Compound; Symmetry; Method; Remark; Heat of formation [eV/atom]; measured
monoclinic CoNi2Sn2S2; #12; PET-OMat-S (machine-learned potential); -; -0.37; -
Y2Sc3AlIn2N8; Pmm2; DFT-PBEsol; doubtful: it includes the strain energy of another functional's geometry; -1.28; -
trigonal TlGaSeTe; #164; PBE+D3; doubtful: it includes the strain energy of another functional's geometry; -0.24; -
trigonal Au2CuSn3; #162; revPBE+D3(BJ); -; -0.06; -
tetragonal Ni2TlSe2; #139; DFT-PBEsol; -; -0.27; -
rhombohedral silver hydrogen fluoride; #166; SevenNet-l3i5 (machine-learned potential); -; -1.33; -
orthorhombic Sr4MgZnN4; #65; SevenNet-l3i5 (machine-learned potential); -; -0.55; -
tetragonal BaPbHfSnO6; #82; SevenNet-0 (machine-learned potential); -; -2.43; -
Sn2S3Se; Cm; r2SCAN+D3(BJ); -; -0.54; -
orthorhombic ZnGeAsP; #24; DFT (LDA); -; -0.16; -
3R-molybdenum(IV) telluride; -; PW91; doubtful: it includes the strain energy of another functional's geometry; -0.28; MoTe2 (P21/m): formation enthalpy = -84 kJ/mol, or -0.2902 eV/atom (powder, 298.15 K, quoted from O'Hare and Hope)
monoclinic SnPbSi4Ge6; #5; DFT-PBE; -; 0.13; -
KBiS2; R-3m; DFT (LDA); doubtful: it includes the strain energy of another functional's geometry; -0.91; -
FeMoGe2; P21; PET-OMat-S (machine-learned potential); -; -0.05; -
cubic Li2AgAl; #216; PET-OMat-S (machine-learned potential); -; -0.26; -
cubic CsTlI3; #221; DFT (LDA); -; -1.20; -